Computed values

* C, isolated sheet: non-SCC DFTB+LJ (tight binding) calculated E_gap 0.00 eV
* In₃As₂Sb (P3m1): DFT-PBEsol enthalpy of formation -0.13 eV per atom
* rocksalt MgSe: PBE+D3(BJ) calculated E_gap 1.80 eV; vs experiment: MgSe (zinc blende, F-43m): band gap 4.05 eV (300 K)
* CsSnI₂Br perovskite (P4/mmm): DFT-r2SCAN a-axis length 6.263 Å, c lattice constant 5.820 Å, D_calc 4.258 g/cm³, mean nearest-neighbour distance 3.272 Å, mean bond length at the I site for 2-fold coordination 3.131 Å
* In2Al2As2BiSb (Pmm2), 1 + 1 superlattice: PET-OMAD-S (machine-learned potential) Voigt–Reuss–Hill shear modulus 22.12 GPa, Hill-averaged Young's modulus 57.78 GPa
* In4N2SbAs (Pmm2), 1 + 1 superlattice: WC calculated E_gap 0.00 eV
* IrCoSi2 (Pmc21): DFT-PBE enthalpy of formation -0.62 eV per atom
* LaCeCl₆ (lanthanum cerium chloride) (P6̄): MACE-MPA-0 (machine-learned potential) Voigt–Reuss–Hill shear modulus 18.45 GPa, Hill-averaged Young's modulus 47.21 GPa, elastic stiffness coefficient c11 50.90 GPa, elastic stiffness coefficient c12 19.44 GPa, elastic stiffness coefficient c13 30.69 GPa, elastic stiffness coefficient c33 66.84 GPa
* Fe₄MnPtPd₂ intermetallic (Pmmm), 1/1 SL: rSCAN density of states within about 0.4 eV of the Fermi energy 0.652 states/eV per atom, spin polarization near E_F -57.85 %, max. atomic spin moment m_s 3.541 μ_B
* Na₆ZnAl₂ intermetallic (C2/m): DFT-PBEsol density of states within about 0.4 eV of the Fermi energy 0.460 states/eV per atom
* Sc₄AlInN₆ (scandium aluminum indium nitride) (Pmmn), 2/2 SL: DFT (LDA) hole effective mass (harmonic mean over directions) 0.478 m_0
* YScN2 (R-3m): DFT (LDA) density of states within about 0.4 eV of the Fermi energy 0.046 states/eV per atom
* GaAlNAs (P3m1): AM05 density of states within about 0.4 eV of the Fermi energy 0.144 states/eV per atom
* In₂SeS, isolated sheet, parallel-stacked bilayer, S on top of Se: PBE+D3(BJ) (remark: doubtful) E_vac − E_CBM 4.38 eV
* Sn₄SSeTe₂ (Pm): GLLB-SC hole effective mass (harmonic mean over directions) 0.213 m_0
* TaS₂ (tantalum sulfide), isolated sheet, bilayer, 180° twist, S above a hollow site: PBE+D3(BJ) a-axis length 3.305 Å, mean nearest-neighbour distance 2.468 Å, geometric thickness (center to center of the outermost atoms) 9.029 Å, spacing d between monolayer centers in the bilayer 5.888 Å
* InGaSeTe, isolated sheet, parallel-stacked bilayer, Se on top of Te: PBE+D3(BJ) (remark: doubtful) IP 4.63 eV
* half-Heusler TiPtGe (F4̄3m): DFT (LDA) cell volume per atom 17.0 Å³/atom
* NaLiAs₂Se₄ (Cm), 1/1 SL: DFT-PBEsol enthalpy of formation -0.52 eV per atom
* CoNiPtCu₃ intermetallic (P3m1), 2/2 SL: DFT-r2SCAN density of states within about 0.4 eV of the Fermi energy 0.668 states/eV per atom, spin polarization near E_F -49.35 %, max. atomic spin moment m_s 2.005 μ_B
* Al₂LaYO₆ (aluminum lanthanum yttrium oxide) (R32), 1/1 SL: MACE-MPA-0 (machine-learned potential) cell volume per atom 10.8 Å³/atom
* α-ThSi2-type LaGe₂: PBE+D3 (remark: doubtful: it includes the strain energy of another functional's geometry) enthalpy of formation -0.70 eV per atom
* AlGaPAs (P-4m2), 2 + 2 superlattice: PBEsol+D3(BJ) calculated E_gap 1.12 eV
* SrNaHg₂ intermetallic (Fm3̄m): r2SCAN+SOC (remark: doubtful: it includes the strain energy of another functional's geometry) enthalpy of formation -0.48 eV per atom
* Bi2SeTe2, sheet, two layers, turned 180°, Te over Te: DFT-HSE06 calculated lowest direct bandgap 1.305 eV
* InAlAsSb (Pmm2): BLYP+D3(BJ) enthalpy of formation -0.26 eV per atom
* ZrCl₄ (zirconium chloride) (P2/c): DFT (LDA) (remark: doubtful) average electron effective mass 2.24 m_0
* Ag₂InGaSe₄ (silver indium gallium selenide) (P222₁), 2/2 SL: DFT-PBEsol (remark: doubtful: the gap is so narrow that the bands may be crossed or inverted) calculated E_gap 0.03 eV; vs experiment: AgGa0.5In0.5Se2 (alloy, I-42d): band gap 1.4 eV (optical transmission edge)
* HfZrTi₂Si₂Ge₂ (Pm), 1/1 SL: DFT-r2SCAN enthalpy of formation -0.78 eV per atom
* SiTe₂, isolated sheet, bilayer, 180° twist, Te on top of Te: DFT (LDA) density of states within about 0.2 eV of the Fermi energy 0.461 states/eV per atom
* La₂MnCoGe₂ (lanthanum manganese cobalt germanide) (P4̄m2): BLYP (remark: doubtful: it includes the strain energy of another functional's geometry) enthalpy of formation -0.36 eV per atom
* SnGeSe₂ (Cm): DFT (LDA) cell volume per atom 24.1 Å³/atom